Simulation summary

Within PBEsol, the mercury cadmium zinc sulfide HgCd<sub>2</sub>Zn<sub>2</sub>S<sub>5</sub> [R3m] ((0001) in-plane biaxial strain of +3%) is found to have a V/N of 23.7 Å³/atom.
PdNiGeSi [Pmn2<sub>1</sub>] ((100) in-plane biaxial strain of +1%) was studied in PET-OMat-S (machine-learned potential), where its V/N equals 14.5 Å³/atom.
Within PBEsol, the indium gallium arsenide InGa<sub>2</sub>As<sub>3</sub> [I-4m2] ((001) in-plane biaxial strain of -1.2%) is found to have a V/N of 24.2 Å³/atom.
Si<sub>4</sub>GeCSn<sub>2</sub> [Cm] was studied in r2SCAN, where its V/N equals 20.8 Å³/atom.
Within PBE, the Li-Ba-Bi compound LiBaBi [P-62m] (under uniaxial strain of +1% in the [0001] direction) is found to have a V/N of 34.5 Å³/atom.
L10 FePt [P4/mmm] was studied in EAM (force field), where its V/N equals 12.8 Å³/atom. Experimentally, it has a volume of 13.70 Å³/atom (diffraction).
Within LDA, zirconium silicon sulfide [P4/nmm] ((001) in-plane biaxial strain of -0.5%) is found to have a V/N of 16.1 Å³/atom. Experimentally, unstrained ZrSiS (P4/nmm) has a volume of 16.86 Å³/atom (diffraction).
SiGe [Cm] was studied in Tersoff (force field), where its V/N equals 21.3 Å³/atom.